Simulation summary

LaThSe₂ (P4/mmm) by DFT-PBEsol => volumetric mass density 8.40 g/cm3, energy relative to competing phases 15 meV/atom, DOS at the Fermi level 0.66 per eV per atom
Fe2PtCu (P4/mmm) by DFT-r2SCAN => formation energy -0.2 eV/atom
Au₂SbAsTe₂ (P2₁) by r2SCAN+rVV10 => shear modulus of elasticity 18 GPa, Young modulus 47 GPa
rocksalt BaO by DFT-r2SCAN => volumetric mass density 5.98 g/cm3, energy relative to competing phases -511 meV/atom, cohesive energy 5.20 eV/atom [measured: density 6.09 g/cm³ (halite, calculated from molar volume), cohesive energy 235 kcal/mol (six-coordinate structure)]
CeSn₇O₁₆ (Fmmm) by DFT-HSE06 => theoretical band-gap energy 3.2 eV
NaLi2BaYCd2Sb4 (P21/m), temperature: 300 by Boltzmann equation in PET-MAD, on a structure that the potential relaxed and DFT didn't => off-diagonal share of the lattice thermal conductivity at 300 K in an MLIP-based BTE calculation 25.78 %, fraction of the scattering of heat-carrying phonons arising from four-phonon (4ph) processes at 300 K in a Boltzmann transport calculation with a machine learning interatomic potential (MLIP) 23.4 %, phonon mean free path at which the normalized cumulative κL reaches 0.5 (BTE with an MLFF, T = 300 K) 19.2 nm, lattice thermal conductivity along the a axis at 300 K from the Boltzmann transport equation with a machine learning interatomic potential 0.84 W/(m K), MLIP-BTE κl ∥ b at 300 K 1.03 W/(m K), lattice thermal conductivity along the c axis at 300 K (BTE, MLIP) 0.69 W/(m K)
ZnAlAsSe (Pmn2₁) by r2SCAN+rVV10 => phonon thermal conductivity κph in the direction where it is highest, from the Boltzmann equation with r2SCAN at 300 K 16.84 W/(m K)
Ga₅Si₂As₅Se₄ (C2) by r2SCAN+rVV10 => volumetric mass density 4.79 g/cm3, energy relative to competing phases 53 meV/atom, cohesive energy 3.59 eV/atom
delafossite CuGaO₂ (R-3m) by DFT-HSE06 => theoretical min. direct gap 3.80 eV, theoretical Eg^SOC 2.42 eV, volumetric mass density 6.25 g/cm3, energy relative to competing phases -20 meV/atom [measured: band gap 2.55 eV (powder, optical absorption), density 6.034 g/cm³ (X-ray); CuGaO2 (Pna21): optical gap 1.47 eV (at an unstated temperature, by diffuse reflectance, on a powder)]
CaSnTe2 (C2/m) by HSE06, on the structure from r2SCAN+rVV10, of the electrons alone, at long wavelengths => optical birefringence from the HSE06 hybrid functional 0.279, refractive index n (HSE06) 3.542
HfSn₂S₄ (Pnma) by r2SCANh => volume 24 Å³/atom
2H-BaNiO₃ (P6₃/mmc) by DFT-HSE06 => theoretical min. direct gap 3.25 eV
HgTaSeS (Pc) by r2SCAN+rVV10 => theoretical band-gap energy 0.0 eV
HgI₂ (P6₃/mmc) by DFT-r2SCAN => theoretical EP at the smallest direct gap 0.31 eV, theoretical absorption onset relative to the band gap 0.16 eV
MgCuGe (F-43m) by DFT-PBEsol => volume 17 Å³/atom
CaYRh₄ (F-43m) by DFT-r2SCAN => formation energy -0.6 eV/atom
CdZnSbAs (Pca2₁) by strained cells' stresses (r2SCAN) => longitudinal elastic constant cl (input to AMSET) 95 GPa
MnFeSi₄ (P4/mmm) by DFT-r2SCAN => formation energy -0.2 eV/atom
rutile ZnF2 (P42/mnm) by DFT-r2SCAN => K0 117 GPa [measured: bulk modulus 105.2 GPa (adiabatic)]
La₂NiTiO₆ (P2₁/m) by HSE06, on the structure from r2SCAN+U => ε∞ 4.90
Lu6Cr3Th11O40 (P-42m) by DFT-r2SCAN => formation energy -3.6 eV/atom
CuPd₃O₄ (Pmna) by r2SCAN+U => maximum magnetic moment on an individual atom 0.64 Bohr magnetons, volume magnetization μ0M 0.00 T, magnetic energy difference ΔE = E_other − EFM (lowest-energy other order) -32.1 meV per magnetic atom
KTiOF₃ (Ama2) by r2SCANh (remark: without LO-TO splitting) => highest-frequency Γ mode without LO–TO splitting 773 1/cm
RuSb₄ (P2₁/c) by r2SCAN+rVV10 => volumetric mass density 7.78 g/cm3, cohesive energy 3.61 eV/atom, DOS at the Fermi level 0.309 per eV per atom